Within DFT (r2SCAN), Be2ScB [Cmcm] is found to have a magnetic moment of 0.0 Bohr magnetons per atom.
Within DFT (r2SCAN), LiZnTiVN4 [Pc] is found to have a magnetic moment of 0.0 Bohr magnetons per atom.
Within r2SCAN+D4, Hf4N3F2 [P-3m1] is found to have a magnetic moment of 0.0 Bohr magnetons per atom.
Rh3Cr [P6_3/mmc] was studied in DFT (r2SCAN), where its magnetic moment equals 0.0 Bohr magnetons per atom.
Al2Mg2O5 [P-3m1] was studied in DFT (r2SCAN), where its magnetic moment equals 0.0 Bohr magnetons per atom.
Al7NdSr6O18 [R-3] was studied in DFT (r2SCAN) (remark: 4f moments left out), where its magnetic moment equals 0.0 Bohr magnetons per atom.
Within DFT (r2SCAN), Cu3Ba2NaS5 [C2/m] is found to have a magnetic moment of 0.0 Bohr magnetons per atom.
Nb2CaCN2 [P6_3/mmc] was studied in DFT (r2SCAN), where its magnetic moment equals 0.0 Bohr magnetons per atom.
YBO3 [R32] was studied in r2SCAN+rVV10, where its magnetic moment equals 0.0 Bohr magnetons per atom.
Within DFT (r2SCAN), Nb4C3N [R-3m] is found to have a magnetic moment of 0.0 Bohr magnetons per atom.
Within DFT (r2SCAN), AuO2 [P4_2/mnm] is found to have a magnetic moment of 0.0 Bohr magnetons per atom.
Ga2ZnGeN4 [I-4] was studied in DFT (r2SCAN), where its magnetic moment equals 0.0 Bohr magnetons per atom.
CdPbSiSe4 [Fdd2] was studied in r2SCAN+rVV10, where its magnetic moment equals 0.0 Bohr magnetons per atom.
Zr2SiAsSe2 [P-4m2] was studied in rev-vdW-DF2, where its magnetic moment equals 0.0 Bohr magnetons per atom.
Within DFT (r2SCAN), Be7ZnO8 [P-42m] is found to have a magnetic moment of 0.0 Bohr magnetons per atom.
AsTe2 [P21/c] was studied in r2SCAN+rVV10, where its magnetic moment equals 0.0 Bohr magnetons per atom.
SnZnCo4MnZr [P4/mmm] was studied in DFT (r2SCAN), where its magnetic moment equals 0.0 Bohr magnetons per atom.
ScIrSe3 [Pna21] was studied in r2SCAN+rVV10, where its magnetic moment equals 0.0 Bohr magnetons per atom.
SmN [P6_3mc] was studied in DFT (r2SCAN) (remark: 4f moments left out), where its magnetic moment equals 0.0 Bohr magnetons per atom. Measurements on SmN (Fm-3m) find a net moment of 0.0175 μB/atom (roughly, with spin and orbital parts nearly cancelling).
WSi2As2P2 [R3m] was studied in rev-vdW-DF2, where its magnetic moment equals 0.0 Bohr magnetons per atom.
SbNOF6 [P21] was studied in r2SCAN+rVV10, where its magnetic moment equals 0.0 Bohr magnetons per atom.
Ti5Be2MgCN6 [R3m] was studied in DFT (r2SCAN), where its magnetic moment equals 0.0 Bohr magnetons per atom.
Within DFT (r2SCAN), Ca9Pd [Cmcm] is found to have a magnetic moment of 0.0 Bohr magnetons per atom.
BiLiS2 [Fd-3m] was studied in DFT (r2SCAN), where its magnetic moment equals 0.0 Bohr magnetons per atom.